Calculated properties

Compound & Symmetry & System & Method & Theoretical energy band gap [eV] & experimental value \\
\hline
pyrochlore lanthanum hafnium oxide & - & - & AM05 & 4.34 & La2Hf2O7 (Fd-3m): band gap 5.6 eV (film, photoconductivity) \\
AsGa3Sb2 & P-3m1, No. 164 & - & HSE & 0.00 & - \\
Cu3Au-type MnNi3 & - & -1% uniaxial strain along [110] & HSE & 0.00 & unstrained MnNi3 (ordered fcc, Pm-3m): band gap 0 eV (metallic, no gap) \\
Ga2OSc6 & Fm-3m, No. 225 & - & SCAN+rVV10 & 0.00 & - \\
CaMgSe2 & R3m & - & HSE12s & 3.09 & - \\
As4HgSn2Zn & I-4, No. 82 & on the lattice of HgZnSn2Sb4 & HSEsol & 0.00 & - \\
Mg2Si2P3Sb & C2 & - & DD-r2SCANH & 1.79 & - \\
AgBr6Fr2Lu & Fm-3m, No. 225 & - & r²SCAN & 3.55 & - \\
BaCa2F6 & Immm, No. 71 & - & DD-r2SCANH & 12.01 & - \\
InSb2Te & P-1, No. 2 & - & optB88-vdW & 0.00 & - \\
digallium pentatelluride (Ga2Te5) & C2/m, No. 12 & - & DD-r2SCANH & 0.85 & Ga2Te5 (I4/m): smallest direct gap 1.36 eV (film, optical absorption corrected for scattering) \\
thallium arsenic selenide (Tl3AsSe3) & R3m, No. 160 & at 1.5 GPa & HSE03 & 0.86 & Tl3AsSe3 (R3m) at ambient pressure: band gap 1.3 eV \\